[r2SCAN] BaLaGe in Cmcm: maximum local spin magnetic moment μ_spin within a sphere = 0.12 Bohr magnetons, energy of the most stable non-altermagnetic spin configuration with respect to the most stable altermagnetic one = -0.9 meV per magnetic atom
[r2SCAN] Al6MnTa6 in R-3m: maximum local spin magnetic moment μ_spin within a sphere = 3.00 Bohr magnetons
[r²SCAN+U] CoMn2O4 in I41/amd: maximum local spin magnetic moment μ_spin within a sphere = 3.33 Bohr magnetons, avg. spin splitting (VBM − 1 eV to VBM) = 0.031 eV, mean spin splitting ⟨ΔEs⟩ of the empty bands (lowest 1 eV) = 0.015 eV, energy of the most stable non-altermagnetic spin configuration with respect to the most stable altermagnetic one = 0.3 meV per magnetic atom
[r2SCAN] IrCa7N6 in Ibam: maximum local spin magnetic moment μ_spin within a sphere = 0.81 Bohr magnetons
[r2SCAN] GaMn3Nb2 in C2: maximum local spin magnetic moment μ_spin within a sphere = 3.11 Bohr magnetons
[r2SCAN] NbHfSr2O6 in C2/m: maximum local spin magnetic moment μ_spin within a sphere = 0.26 Bohr magnetons
[r2SCAN] CrTi10Sb5 in I422: maximum local spin magnetic moment μ_spin within a sphere = 2.60 Bohr magnetons
[r2SCAN] CrCuS2 in R3m: maximum local spin magnetic moment μ_spin within a sphere = 2.75 Bohr magnetons; vs measured: ordered moment = 2.37 μB (for Cr, by neutron diffraction)
[r²SCAN+U] FeMgF4 in Cmmm: maximum local spin magnetic moment μ_spin within a sphere = 3.48 Bohr magnetons
[r²SCAN+U+rVV10] C3H3LiMnO6 in P213: maximum local spin magnetic moment μ_spin within a sphere = 4.28 Bohr magnetons, avg. spin splitting (VBM − 1 eV to VBM) = 0.002 eV, mean spin splitting ⟨ΔEs⟩ of the empty bands (lowest 1 eV) = 0.011 eV, energy of the most stable non-altermagnetic spin configuration with respect to the most stable altermagnetic one = 0.0 meV per magnetic atom
[r2SCAN] Cr2GaC in R3m: maximum local spin magnetic moment μ_spin within a sphere = 1.64 Bohr magnetons
[r2SCAN] LuNa2F6 in P1: maximum local spin magnetic moment μ_spin within a sphere = 0.46 Bohr magnetons
[r2SCAN] CsCr3S3 in P63/m: maximum local spin magnetic moment μ_spin within a sphere = 3.07 Bohr magnetons
[r2SCAN] Au6PtMn2 in C2/m: maximum local spin magnetic moment μ_spin within a sphere = 4.26 Bohr magnetons
[r²SCAN+U] FeOF in P21/c: maximum local spin magnetic moment μ_spin within a sphere = 3.81 Bohr magnetons, avg. spin splitting (VBM − 1 eV to VBM) = 0.072 eV, mean spin splitting ⟨ΔEs⟩ of the empty bands (lowest 1 eV) = 0.023 eV, energy of the most stable non-altermagnetic spin configuration with respect to the most stable altermagnetic one = 12 meV per magnetic atom; vs measured: FeOF (P42/mnm): ordered moment = 4.8 μB (for Fe, 4.2 K)
[r2SCAN] RhCr in Pmma: maximum local spin magnetic moment μ_spin within a sphere = 2.76 Bohr magnetons